Simulation summary

* La₄Y₃AlO₁₂ in P1̄: PBEsol calculated band gap 4.21 eV
* IrTe₆Br₃ in R3̄c, [0001] axis strained uniaxially by -0.75%: r²SCAN+rVV10 calculated band gap 1.31 eV
* C₆F₁₅P in R3̄: HSE06+D3 calculated band gap 6.42 eV
* yttrium oxytelluride in I4/mmm, (110) in-plane biaxial strain of +2%: r2SCAN calculated band gap 1.40 eV
* CsCuF₄ in P4/mmm: PBEsol calculated band gap 0.00 eV
* YSbO₄ in I4₁/amd: PBEsol calculated band gap 2.32 eV
* Cd₄SSe₂Te in Pmm2, at a pressure of 2 GPa: mBJ calculated band gap 1.67 eV
* Pb₂In₂S₃Po₂ in P3̄m1: HSE06 calculated band gap 0.26 eV
* Mg₂ZrMnN₄ in P2/m, same cell size and shape as Mg₂ZrTiN₄: HSE06 calculated band gap 0.63 eV
* SrLa₂HfO₆ in R3̄: HSE06 calculated band gap 5.53 eV
* TiFePb2O6 in Fm-3m: LDA calculated band gap 0.00 eV
* KAlSe₂ in I4̄2d, at a pressure of 2 GPa: mTASK calculated band gap 5.44 eV
* K₅AuBi₂ in R3̄m: revM11 calculated band gap 4.38 eV
* Rb₂Cd₂PAs in P3m1: HSE12s calculated band gap 0.33 eV
* Ti₅Co₄Cu in P4/mmm: PBEsol calculated band gap 0.00 eV
* ordered SnSe₀.₅Te₀.₅ in Pmn2₁: r²SCANh calculated band gap 0.96 eV
* CsGeSbI6 in P312: DD-PBE0 calculated band gap 3.47 eV
* In3Al4As4Sb3 in R3m: AK13 calculated band gap 0.47 eV
* Mo₃Al in Fm3̄m, same cell size and shape as Fe₃Al: HSE06 calculated band gap 0.00 eV [measured: unstrained Mo3Al (Pm-3n): band gap 0 eV (a metal, no gap)]
* W₃ZrS₆Te₂ in Imm2, [001] axis strained uniaxially by -1%: HSE06+D3(BJ) calculated band gap 0.00 eV
* Ti₅CrN₆ in C2/m: HSE06 (remark: not the ground state) calculated band gap 0.00 eV
* Hf₂ZrVSe₈ in C2/m: BEEF-vdW calculated band gap 0.00 eV
* Pd₃Ga in P6₃/mmc: HISS calculated band gap 0.00 eV
* NiAs-type palladium monotelluride: mBEEF calculated band gap 0.00 eV [measured: band gap 0 eV (a metal, no gap)]